According to Stillinger-Weber (force field), Zn2SeTe (space group P3m1) (+1% biaxial strain in the (10-10) plane) has a volume of 25.9 Å³ per atom.
When Sn (Fd-3m) at ambient pressure is measured, the volume is 34.19 Å³/atom (diffraction). According to GGA-PBEsol, α-Sn (at 2 GPa) has a volume of 33.5 Å³ per atom.
According to GGA-PBEsol, orthorhombic CuF<sub>4</sub>Mn (space group Cmmm) has a volume of 11.8 Å³ per atom.
According to PET-MAD-S 1.6 (machine-learned potential), tetragonal AlIn<sub>5</sub>P<sub>6</sub> (space group P-4m2) (at 6 GPa) has a volume of 23.0 Å³ per atom.
According to LDA, monoclinic ordered GeS<sub>0.5</sub>Se<sub>0.5</sub> (space group P2<sub>1</sub>/m) (+2.4% (001) biaxial strain) has a volume of 21.2 Å³ per atom.
As measured, unstrained Al2O3 (Pna21) has a volume of 8.97 Å³/atom (diffraction). At the GGA-PBE level, Al2O3 (space group Pna21) (-2.4% biaxial strain in the (010) plane) shows a volume of 9.0 Å³ per atom.
According to GGA-PBE, orthorhombic DyMnSi (space group Pnma) has a volume of 17.7 Å³ per atom.
At the LDA level, NaLiTa2O6 (space group R3) shows a volume of 10.9 Å³ per atom.
Measurements on NTa (P6/mmm) find a volume of 11.31 Å³/atom (diffraction). At the GGA-PBE level, rock-salt NTa shows a volume of 10.8 Å³ per atom.
At the GGA-PBEsol level, cubic MgMn (space group Pm-3m) shows a volume of 16.2 Å³ per atom.
According to PBE+D3(BJ), rhombohedral ordered Bi<sub>2</sub>S<sub>1.5</sub>Te<sub>1.5</sub> (space group R3m) (uniaxially strained by -2% along [1-100]) has a volume of 29.0 Å³ per atom.
At the GGA-PBE level, tetragonal ordered Cd<sub>0.5</sub>Zn<sub>0.5</sub>O (space group P4/mmm) shows a volume of 12.0 Å³ per atom.
At the GGA-PBEsol level, tetragonal Al<sub>2</sub>As<sub>3</sub>Ga<sub>2</sub>P (space group P-4m2) shows a volume of 22.2 Å³ per atom.
At the rev-vdW-DF2 level, rhombohedral ordered Si<sub>3.5</sub>Ge<sub>1.5</sub>C<sub>2</sub> (space group R3m) (at 0.5 GPa) shows a volume of 14.3 Å³ per atom.
At the SevenNet-l3i5 (machine-learned potential) level, tetragonal AlCdInTe<sub>4</sub> (space group I-4) shows a volume of 35.4 Å³ per atom.
At the GGA-PBE level, Ba2ZrTiO6 (space group P4/mmm) (-1% biaxial strain in the (001) plane) shows a volume of 13.9 Å³ per atom.
According to PBE+D3(BJ), tetragonal CdO<sub>4</sub>Sn<sub>3</sub> (space group P4mm) has a volume of 17.6 Å³ per atom.
At the GGA-PBEsol level, monoclinic Ga<sub>2</sub>N<sub>6</sub>ScY<sub>3</sub> (space group Cm) shows a volume of 14.7 Å³ per atom.
At the WC level, orthorhombic ordered Mg<sub>0.25</sub>Cd<sub>0.75</sub>Se (space group Amm2) shows a volume of 28.0 Å³ per atom.
As measured, unstrained RuSiZr (P-62m) has a volume of 15.78 Å³/atom (diffraction). At the r²SCAN level, hexagonal RuSiZr (space group P-62m) (+3% (11-20) biaxial strain) shows a volume of 16.5 Å³ per atom.
According to PET-OMat-S (machine-learned potential), rhombohedral Mg<sub>5</sub>S<sub>2</sub>Se<sub>2</sub>Te (space group R3m) has a volume of 26.7 Å³ per atom.
According to PET-OMat-S (machine-learned potential), orthorhombic Ag<sub>3</sub>Cu<sub>2</sub>NiSn<sub>2</sub> (space group Amm2) (-0.75% (010) biaxial strain) has a volume of 16.7 Å³ per atom.
At the LDA level, defect chalcopyrite Al<sub>2</sub>CdTe<sub>4</sub> (space group I-4) shows a volume of 30.5 Å³ per atom.
At the GGA-PBEsol level, tetragonal As<sub>4</sub>GaIn<sub>2</sub>Sb (space group I-4) shows a volume of 28.3 Å³ per atom.
As measured, unstrained MoN (P63mc) has a volume of 10.01 Å³/atom (diffraction). According to PET-MAD-S 1.6 (machine-learned potential), delta-MoN (space group P6<sub>3</sub>mc) (-3% (0001) biaxial strain) has a volume of 9.7 Å³ per atom.
According to MACE-MPA-0 (machine-learned potential), monoclinic GeNi<sub>2</sub>Pd<sub>2</sub>Si<sub>3</sub> (space group Pm) (-1.5% (001) biaxial strain) has a volume of 13.6 Å³ per atom.
According to GGA-PBEsol, orthorhombic AsPd (space group Cmc2<sub>1</sub>) has a volume of 16.9 Å³ per atom.
According to GGA-PBEsol, monoclinic NiSi<sub>4</sub>Ti<sub>3</sub> (space group Pm) (+2% (001) biaxial strain) has a volume of 13.8 Å³ per atom.
According to PBE+U, triclinic Mn<sub>2</sub>O<sub>4</sub>Sb (space group P-1) has a volume of 15.5 Å³ per atom.
According to AM05, tetragonal ordered Ga<sub>0.2</sub>Al<sub>0.8</sub>P (space group I-4m2) has a volume of 20.6 Å³ per atom.
According to GGA-PBEsol, trigonal Bi<sub>2</sub>In<sub>3</sub>P (space group P3m1) has a volume of 33.4 Å³ per atom.
According to r²SCAN, orthorhombic N<sub>2</sub>SnZn (space group Pmn2<sub>1</sub>) has a volume of 13.6 Å³ per atom.